formula & space group & method & V/N [A^3/atom] & experiment \\
\hline
Cu2ZnPdO4 & C2/c & r2SCAN & 11.4 & - \\
RbGd3N2F4 & P-3m1 & r²SCAN+rVV10 & 15.9 & - \\
La3Pt4In4 & Immm & PBE & 23.8 & - \\
K4CrSe2Cl3 & P63/mmc & r²SCAN+rVV10 & 26.5 & - \\
C12N8S2 & Pnnm & r²SCAN+D4 & 14.2 & - \\
In2AlF5 & P4/mmm & r2SCAN & 18.0 & - \\
Mn3O(OH)5 & P1 & r²SCAN+U+rVV10 & 8.6 & - \\
La2GaI2 & P-3m1 & vdW-DF-cx & 35.8 & - \\
Te2Se & P1 & r²SCAN+rVV10 & 31.9 & - \\
Be2AlF7 & C2/m & r2SCAN & 13.9 & - \\
Li7NS2 & P-3m1 & PBE & 13.0 & - \\
CuMn6AsTe5 & Amm2 & r2SCAN & 22.6 & - \\
ordered K0.875Na0.125Si & Pa-3 & r2SCAN & 31.6 & - \\
HoLuS3 & R3 & r2SCAN & 25.3 & - \\
VW2Os & P42/mmc & r2SCAN & 15.0 & - \\
MoSi2O5(AsO4) & P21/c & r²SCAN+U & 13.0 & - \\
LuAgF4 & P-6 & HSE06 & 12.7 & - \\
Li2NiO2 & Immm & r²SCAN+rVV10 & 9.1 & volume = 9.39 Å³/atom (diffraction) \\
K2PdCl4 & P4/mmm & PBE & 31.0 & volume = 28.77 Å³/atom (diffraction) \\
H2O & Cmc21 & r2SCAN & 10.1 & volume = 10.72 Å³/atom (diffraction) \\
RbMn2P2H & Cmcm & r2SCAN & 19.4 & - \\
scheelite-type KIO4 & - & PBE & 18.7 & volume = 17.49 Å³/atom (diffraction) \\
ScTiTa2CN3 & P3m1 & r2SCAN & 10.5 & - \\
SrCa3N & R3m & r2SCAN & 32.0 & - \\